We ran r²SCAN on orthorhombic La4Zn5P (Cmcm) and found that its formation energy from the elements is -0.6 eV per atom. When orthorhombic Cr4S5 (Cmcm) (double counting: fixed, bands: pbesol, kelvin: 600) is calculated with PBEsol+DMFT at 600 K with a fixed double counting, paramagnetic, the energy gap from paramagnetic DMFT is 0.0 eV, the largest screened local moment along one axis from paramagnetic DMFT is 3.99 μB and the maximum root-mean-square z component of the instantaneous local moment in DMFT is 4.10 μB. When NbO2F (R3m) is calculated with DD-RSH-CAM with spin-orbit coupling, the calculated band gap is 5.3 eV. When NbO2F (alloy, Pm-3m) is measured, the band gap is 3.2 eV. When trigonal Be2AlGe2N5 (P-3m1) is calculated with r²SCAN, the formation energy from the elements is -0.7 eV per atom. When cubic Al4SbAs3 (P-43m) is calculated with HSE, the calculated band gap is 1.4 eV. We ran r²SCAN on triclinic Zn3CoTaN4 (P1) and found that its formation energy from the elements is -0.4 eV per atom. When LaYTiO5 (Pnma) is calculated with r²SCAN, the cell volume per atom is 14 Å³/atom. When orthorhombic Li4Be3O5 (Imm2) is calculated with r²SCAN, the net magnetization is 0.0 μB per atom.